Task: estimate the r2SCAN+D3(BJ) result for C22H16N2 in P21/c (at 0.5 GPa).
Answer: cell volume per atom 9.4 Å3/atom
In experiments on C22H16N2 (P21/c) at ambient pressure, the volume is 10.29 Å³/atom (120 K, diffraction).

Task: estimate the rev-vdW-DF2 result for the gallium aluminum antimonide GaAlSb<sub>2</sub> in #186.
Answer: cell volume per atom 28.1 Å3/atom

Task: estimate the r2SCAN meta-GGA result for the lutetium scandium oxide LuSc<sub>3</sub>O<sub>6</sub> in #148.
Answer: cell volume per atom 13.0 Å3/atom

Q: What does MACE-MPA-0 (machine-learned potential) give for Ta3B4 in Immm?
A: The cell volume per atom is 10.4 Å3/atom.
When Ta3B4 (Immm) is measured, the volume is 10.30 Å³/atom (diffraction).

Q: What does SevenNet-l3i5 (machine-learned potential) give for Rh<sub>5</sub>CoAl<sub>6</sub> intermetallic in #65?
A: The cell volume per atom is 13.3 Å3/atom.

Q: What does HSE06 hybrid DFT give for B20 PtAl in P213 (+0.5% uniaxial strain along [110])?
A: The cell volume per atom is 14.5 Å3/atom.

Q: What does PET-MAD-S 1.6 (machine-learned potential) give for PtAgCuAl intermetallic in #47 (-0.8% (001) biaxial strain)?
A: The cell volume per atom is 14.3 Å3/atom.

Task: estimate the MACE-MPA-0 (machine-learned potential) result for the calcium scandium silver sulfide Ca<sub>2</sub>ScAgS<sub>4</sub> in #10.
Answer: cell volume per atom 21.3 Å3/atom